Calculated properties

D019 Fe3Ge (space group P6_3/mmc, no. 194) by DFT (PBE) => V/N 12.1 A^3/atom [measured: volume = 12.21 Å³/atom (diffraction)]
alpha-tungstic oxide (space group P4/ncc, no. 130) by PW91 (remark: doubtful: it includes the strain energy of another functional's geometry) => ΔEf -2.22 eV per atom [measured: WO3 (P21/c): formation enthalpy = -842.9 kJ/mol, or -2.184 eV/atom]
beta-tridymite silicon(IV) oxide, +4.5% shear strain between [1-100] and [11-20] by revPBE+D3(BJ) => calculated band-gap energy 6.22 eV [measured: unstrained SiO2 (quartz, P3121): band gap = 9.0 eV (approximate)]
Sc2GaBi3 (space group P-6m2, no. 187) by DFT (PBE) => V/N 28.9 A^3/atom
SrMnPb2 (space group I4/mmm, no. 139) by DFT (r2SCAN) (remark: not the ground state) => V/N 30.5 A^3/atom
LaBiAl2O6 (space group P4_2/mcm, no. 132), +1.5% uniaxial strain along [100] by DFT (PBEsol) => cell length c 7.577 Å, mass density 7.640 g/cm³, mean nearest-neighbour distance 2.016 Å, minimum first-shell coordination distance d_min of Al 1.894 Å, longest center-to-vertex distance in the Al coordination polyhedron 1.918 Å, mean transverse strain ε_trans -0.339 %
Cu2InScO4 (space group P2/m, no. 10) by revTPSS => average electron effective mass 0.65 m_0
SbVS4 (space group P3m1, no. 156), -3% biaxial strain in the (0001) plane, other dimensions held by PBE+D3(BJ) => mean nearest-neighbour distance 2.470 Å, minimum first-shell coordination distance d_min of Sb 2.561 Å, longest center-to-vertex distance in the Sb coordination polyhedron 2.562 Å
ordered W0.5Mo0.5N (space group C2/m, no. 12) by DFT (PBE) => N(E) within ~0.4 eV of EF 0.442 states/eV per atom
ordered HfS0.5Se1.5 (space group P3m1, no. 156) by PBE+D3(BJ) => mass density 7.360 g/cm³, mean nearest-neighbour distance 2.623 Å, lattice parameter a 3.686 Å, cell length c 12.00 Å, mean bond length between the Hf site and its 6 nearest neighbours 2.634 Å
copper(I) aluminate (CuAlO2) (space group P3m1, no. 156) by LAK (remark: doubtful) => N(E) within ~0.2 eV of EF 0.182 states/eV per atom
LaRu2FeO6 (space group R3, no. 146) by DFT (r2SCAN) => N(E) within ~0.2 eV of EF 0.985 states/eV per atom, spin polarization near EF 2.50 %, largest local magnetic moment (spin contribution) 3.877 μ_B